Simulation summary

With PET-MAD corrected by r2SCAN, by classical dynamics at 300 K, we obtain for TlPaWO6 (space group Ima2, #46) (temperature: 1200) a linear thermal expansivity at 300 K by molecular dynamics using an interatomic potential corrected by density functional theory of -0.5 ppm/°C.
Calculations on BiU2O2 (space group I4/mmm) with r²SCAN yield a ρ of 11.80 g/cc and a cohesive energy of 6.21 eV atom⁻¹.
With r2SCAN+U+rVV10, we obtain for LiMnO2 (space group P2_1/c, #14) an enthalpy of formation of -2.14 eV atom⁻¹. Experiment gives LiMnO2 (Pmmn) a formation enthalpy of -839.4 kJ/mol, or -2.175 eV/atom (powder, 300 K).
With r2SCAN+U+rVV10, we obtain for MnI2 (space group I-42d, #122) a net spin moment of 0.00 Bohr magnetons per atom.
With r2SCAN+U+rVV10, we obtain for CsFeCl4 (space group Ama2, #40) a max. atomic moment of 3.89 μ_B, a saturation magnetic polarisation Js of 0.00 T and a magnetic energy difference ΔE = E_other − EFM (lowest-energy other order) of -2 meV per magnetic atom.
With r²SCAN, we obtain for Al2Ti2O7 (space group C2/m, #12) an enthalpy of formation of -3.25 eV atom⁻¹.
Calculations on Sr2CrN3 (space group P-1, #2) with r²SCAN yield a ρ of 4.79 g/cc, a signed distance to the hull of all other phases (positive above) of -17 meV atom⁻¹ and a cohesive energy of 4.67 eV atom⁻¹.
Calculations on Sc2Pt5In4 (space group P3m1, #156) with r²SCAN yield a ρ of 12.27 g/cc, a signed distance to the hull of all other phases (positive above) of 18 meV atom⁻¹, a cohesive energy of 5.08 eV atom⁻¹ and a density of states at the Fermi energy of 0.38 per eV per atom.
Calculations on KAgSe (space group P-6m2) with r²SCAN yield an electronic contribution to the dielectric constant from r2SCAN of 6.97.
With HSE, we obtain for NaMgI3 (space group C2/m, #12) a calculated direct band gap of 4.27 eV.
Calculations on (AsBr3)2(As4O4S2) (space group C2, #5) with r2SCAN+D4 yield a mean atomic volume of 29.2 Å^3/atom.
With r2SCAN+rVV10, we obtain for Cs2Be2PtSe4 (space group Cmc2_1, #36) a ρ of 5.73 g/cc, a signed distance to the hull of all other phases (positive above) of 10 meV atom⁻¹ and a cohesive energy of 3.93 eV atom⁻¹.
With GGA-PBE, we obtain for GdHSe (space group P-6m2) an enthalpy of formation of -1.45 eV atom⁻¹.
Calculations on Li2MgCoN2 (space group I-42d, #122) with r²SCAN yield an enthalpy of formation of -0.43 eV atom⁻¹.
With r2SCAN+U, we obtain for FeO (space group Ama2) a max. atomic moment of 3.31 μ_B, a saturation magnetic polarisation Js of 0.00 T and a magnetic energy difference ΔE = E_other − EFM (lowest-energy other order) of -71 meV per magnetic atom. Experimentally, FeO (Fm-3m) has an ordered moment of 4.03 μB (for Fe, for the composition Fe₀.₉₉O, at 8 K, by neutron diffraction, on a powder).
Calculations on K2CrF5 (space group P4/mmm, #123) with r2SCAN+U+rVV10 yield a ρ of 2.85 g/cc and a signed distance to the hull of all other phases (positive above) of 39 meV atom⁻¹.